{"formula": "zinc blende Al0.75Sc0.25N doped with 4.17% Lu on the cation sites", "case": "no applied stress, one SQS realization with cell contents Al34Sc12Lu2N48", "xc": "DFT-r2SCAN", "remark": "not checked against measurements", "a-axis length [Å]": 4.527}
{"formula": "layered hexagonal AlN co-doped with 25 cat% Mg and 12.5 cat% Ta, held flat", "case": "epitaxially strained to the (0001) plane of the wurtzite phase at +2% biaxial strain, single Al30Mg12Ta6N48 SQS", "xc": "DFT (LDA)", "remark": "not checked against measurements", "a-axis length [Å]": 3.265, "lattice constant c [Å]": 4.323}
{"formula": "hexagonal cobalt (Co)", "sg": "P63/mmc", "case": "hydrostatic stress fixed at σ_h = 2 GPa, tensile", "xc": "DFT-r2SCAN", "unit cell dimension a [Å]": 2.476, "lattice parameter c [Å]": 4.027}
{"formula": "polar orthorhombic (Pca21) Hf0.5Zr0.5O2 with Lu on 6.25% of the cation sites and Ta on 6.25% of the cation sites", "case": "stress-free, one quasi-random Hf14Zr14Lu2Ta2O64 cell", "xc": "r²SCAN+rVV10", "remark": "not checked against measurements", "a-axis length [Å]": 5.250, "b-axis lattice constant [Å]": 5.042, "lattice constant c [Å]": 5.065}
{"formula": "B19 AuCd", "sg": "Pmma", "xc": "DFT-r2SCAN", "unit cell dimension a [Å]": 4.7929, "cell length b [Å]": 3.1904, "lattice parameter c [Å]": 4.9176, "observed": "a = 4.766, b = 3.151, c = 4.859 Å (on the paper's own axes)"}
{"formula": "(10-10) 180° domain wall in wurtzite Al0.926Zn0.037Hf0.037N", "case": "zigzag IDB*, single disorder realization, 216 sites", "xc": "r²SCAN+rVV10", "a-axis lattice parameter (single domain) [Å]": 3.127, "c-axis lattice parameter (single domain) [Å]": 4.998}
{"formula": "rutile (001) TiO2/GeO2 SL", "case": "fully relaxed P-421m cell, repeat of 2 + 2 cation layers, referred to ideal rutile axes, a no longer than b", "xc": "r²SCAN+rVV10", "remark": "not checked against measurements", "unit-cell dimension a [Å]": 4.482, "b-axis length [Å]": 4.482, "lattice parameter c [Å]": 2.935, "V_cell/Z [Å³]": 29.48}
{"formula": "polar orthorhombic (Pca21) ZrO2 with La on 6.25% of the cation sites and compensating vacancies on 1.56% of the O sites, with the dopants filling adjacent cation planes in turn, normal to the polar phase's b axis", "case": "stress-free, Zr30La2O63 cell", "xc": "DFT-HSE06", "remark": "not checked against measurements", "a-axis length [Å]": 5.302, "b-axis lattice constant [Å]": 5.086, "lattice constant c [Å]": 5.125}
{"formula": "orthorhombic LiRh3", "sg": "Imm2", "case": "cell edges ordered a < c < b", "xc": "DFT-r2SCAN", "unit cell dimension a [Å]": 2.654, "cell length b [Å]": 8.578, "lattice parameter c [Å]": 4.650}
{"formula": "layered hexagonal Al0.75Sc0.25N alloyed with B (8.33% of the cation sublattice), flat layers imposed", "case": "epitaxially strained to the (0001) plane of the wurtzite phase at +3% biaxial strain, single Al32Sc12B4N48 SQS", "xc": "DFT-r2SCAN", "remark": "not checked against measurements", "a-axis length [Å]": 3.306, "lattice constant c [Å]": 4.417}
{"formula": "polar orthorhombic (Pca21) Hf0.5Zr0.5O2 with In on 3.12% of the cation sites and Ta on 3.12% of the cation sites", "case": "no applied stress, one SQS realization with cell contents Hf15Zr15InTaO64", "xc": "DFT-PBEsol", "remark": "not checked against measurements", "a-axis length [Å]": 5.243, "b-axis lattice constant [Å]": 5.032, "lattice constant c [Å]": 5.057}
{"formula": "polar orthorhombic (Pca21) ZrO2 with Lu on 3.12% of the cation sites and Nb on 3.12% of the cation sites", "case": "stress-free, one quasi-random Zr30LuNbO64 cell", "xc": "DFT-PBEsol", "remark": "not checked against measurements", "a-axis length [Å]": 5.258, "b-axis lattice constant [Å]": 5.051, "lattice constant c [Å]": 5.072}
{"formula": "tetragonal SrNi2Ge2", "sg": "I4/mmm", "xc": "DFT-r2SCAN", "unit cell dimension a [Å]": 4.147, "lattice parameter c [Å]": 10.370, "observed": "a = 4.178, c = 10.252 Å (ThCr2Si2 type, polycrystal, powder X-ray diffraction)"}
{"formula": "B-doped wurtzite GaN with B on 16.7% of cation sites", "case": "(0001) growth plane, -2% biaxial strain, disorder represented by a single quasi-random Ga40B8N48 supercell", "xc": "DFT (LDA)", "remark": "not checked against measurements", "a-axis length [Å]": 2.988, "lattice constant c [Å]": 5.051}
{"formula": "bulk hcp Ru", "case": "at zero stress", "xc": "r²SCAN+rVV10", "remark": "not checked against measurements", "lattice constant a [Å]": 2.699, "lattice constant c [Å]": 4.255}
{"formula": "rock salt Al0.75Sc0.25N with Si on 18.8% of the cation sites and compensating vacancies on 6.25% of the cation sites", "case": "stress-free, one quasi-random Al24Sc12Si9N48 cell", "xc": "r²SCAN+rVV10", "remark": "not checked against measurements", "a-axis length [Å]": 4.160}